Simulation summary

According to PET-MAD-S 1.6 (machine-learned potential), Au4PbSnP4 [Amm2] has a volume of 21 Å³ per atom. At the PET-OMat-S (machine-learned potential) level, spinel tricobalt tetroxide shows a volume of 10 Å³ per atom. Experimentally, Co3O4 (Fd-3m) has a volume of 9.43 Å³/atom (296 K, diffraction). According to GFN1-xTB (tight binding), ordered Sn0.125Ge0.875 [Amm2] has a volume of 25 Å³ per atom. According to PBEsol, Ba3LaAs2 [Immm] has a volume of 33 Å³ per atom. According to r2SCAN+rVV10, 3R-tungsten disulfide [R3m] has a volume of 18 Å³ per atom. Experiment gives it a volume of 17.74 Å³/atom (diffraction). According to PBE+D3(BJ), VSn2NbSe8 [P2/m] has a volume of 23 Å³ per atom. At the PET-OMat-S (machine-learned potential) level, GaAl2Sb3 [P3m1] (at 2 GPa) shows a volume of 29 Å³ per atom. According to SevenNet-0 (machine-learned potential), HfTi2SiO8 [Pmmm] (external pressure of 2.5 GPa) has a volume of 11 Å³ per atom.